trigonal Mo1 Nb1 S8 W2 in P3m1, V_{W}^{0} center (site 1 of 2), 36-atom supercell, referenced to the pure elements / rev-vdW-DF2 (remark: doubtful: it includes the strain energy of another functional's geometry) / ΔEf 5.86 eV
orthorhombic Nb2 Si4 Ta1 Ti1 in Pmm2 / PBE / electronic DOS in a window of about ±0.4 eV centered on the Fermi energy 0.495 states/eV per atom
monoclinic Al2 As5 Ga2 In1 in Cm / HSE06@PBE / calculated VBM–CBM gap 1.21 eV
Mg2ZnCdCl8 in P-1 / PBE+D3(BJ) / mean nearest-neighbour (NN) distance of zinc for a coordination number of 6 2.492 Å
monoclinic As1 Ge5 P5 Si1 in Cm, sheet, 1L nanosheet / r2SCAN+D3(BJ) (remark: doubtful) / ionization energy 5.93 eV
rhombohedral Al1 As1 Bi1 In1 in R3m / PBE / incompressibility 43 GPa
hexagonal Hf1 Re2 in P6_3/mmc, (10-10) surface plane, 9.0 Å slab / optB88-vdW / work function φ 4.27 eV
cubic AlAs, (110) surface plane, 8.1 Å slab / SevenNet-0 (machine-learned potential) / γ_surf 0.58 J m-2
rhombohedral Nb1 S4 W1 in R3m, Ta_{Nb} center, on 1 of 4 sublattice sites / PBE+D3(BJ) / energy of substitution 0.00 eV
orthorhombic Al12 Mo1 Ta2 W1 in Pmmm, O_{i}^{0} center, calculated in a cell of 32 atoms / PBEsol (remark: doubtful) / electronic DOS in a window of about ±0.4 eV centered on the Fermi energy 0.365 states/eV per atom
BaAlSi in P-6m2, Sr substituting for Ba, 1 in 8 / revTPSS / electronic DOS in a window of about ±0.4 eV centered on the Fermi energy 0.511 states/eV per atom
hexagonal ordered W0.5Mo0.5Te2 in P-6m2, Fe_{W} center, on 1 of 4 sublattice sites / rev-vdW-DF2 / energy of substitution 0.91 eV
rhombohedral Ge1 Sb2 Se4 in R3m, V_{Ge}^{0} center, calculated in a cell of 28 atoms / rev-vdW-DF2 / mean outward displacement of first-shell atoms from the defect site -0.004 Å / largest displacement of a host atom 0.210 Å
tetragonal ordered PbSe0.5S0.5 in P4/mmm / PBE / incompressibility 49 GPa
trigonal ordered Hf0.5Ti0.5Se2 in P-3m1, Hf_{i}^{0} center, calculated in a cell of 24 atoms / PBE+D3(BJ) / largest displacement of a host atom 0.159 Å
trigonal C2 Hf1 Si1 in P3m1, (11-20) surface plane, 10.1 Å slab / r²SCAN / mean nearest-neighbour distance 1.908 Å / film thickness t from the outermost nuclear positions 8.750 Å / minimum interatomic distance 1.780 Å
tetragonal Pb3 S4 Sn1 in P4/mmm, I_{S} center (next to 6 Pb), x_I = 25% / PBE / cell length a 4.402 Å / unit-cell edge length c 12.38 Å / ⟨d⟩ from the doped site to its 6 NNs 3.215 Å / atomic volume change ΔΩ/Ω0 12.68 %
rhombohedral Co1 Ni1 Si2 V2 in R3m, v_{Ni}^{0} center, calculated in a cell of 24 atoms / PBEsol / net spin magnetisation per cell 0.001 μ_B / maximum site-projected spin moment 0.000 μ_B
tetragonal Ag1 Pt2 Zn1 in P4/mmm, Au_{Ag} center, on 1 of 8 sublattice sites / PBEsol (remark: doubtful: it includes the strain energy of another functional's geometry) / energy of substitution 0.02 eV
orthorhombic ordered Sn0.25Ge0.75O2 in Cmmm, V_{O}^{0} center (site 2 of 3), calculated in a cell of 24 atoms / PBE0@PBE / calculated largest energy gap near the Fermi level 2.084 eV / calculated energy separation between the highest filled and lowest empty states 2.084 eV
trigonal In2 N1 P1 in P3m1, (11-20) surface plane, 7.8 Å slab / PBE / electron affinity (EA) 4.61 eV
zinc-blende CdS in F-43m, (110) surface, 10.3 Å film / PBEsol / electron affinity (EA) 4.41 eV [measured: CdS (P63mc): electron affinity 4.5 eV (n-type)]
tetragonal In3 Mg1 in I4/mmm / PBE / cell length a 4.606 Å / unit-cell edge length c 9.599 Å / density 6.013 g/cm³ / mean nearest-neighbour distance 3.257 Å / minimum interatomic distance 3.257 Å
NaLi2Sc3N3Cl3 in Cm, (010) surface, 5.0 Å film / PET-MAD-S 1.6+D3(BJ) (machine-learned potential) / γ_surf 1.26 J m-2
orthorhombic ordered CdSe0.75Te0.25 in Amm2 / Stillinger-Weber (force field) / atomic volume 29.2 Å^3/atom
WMoS3Se in P3m1 / HSE06 / calculated largest energy gap near the Fermi level 1.345 eV / calculated energy separation between the highest filled and lowest empty states 1.345 eV
orthorhombic C in Fmmm, sheet, 1L nanosheet / LDA / work function φ 4.48 eV [measured: C (graphene, P63/mmc): work function 4.6 eV (monolayer)]
TaNbN in P3m1 / AM05 / calculated VBM–CBM gap 0.00 eV
FeNiB2 in Amm2, (010) surface, 8.4 Å film / PBE (remark: doubtful) / work function φ 4.73 eV
2H-SiC, (10-10) surface plane, 10.7 Å thick hydrogen-passivated film / PBEsol / ionization energy 4.94 eV
rhombohedral ordered In0.5Al1.5O3 in R3, Zr_{Al} center (site 1 of 3), on 1 of 12 sublattice sites / PET-OMAD-S (machine-learned potential) / energy of substitution 0.47 eV
trigonal As2 Ga2 In1 N1 in P3m1, V_{As}^{0} center (next to 4 Ga), calculated in a cell of 24 atoms / PBEsol / mean outward displacement of first-shell atoms from the defect site -0.153 Å / largest displacement of a host atom 0.669 Å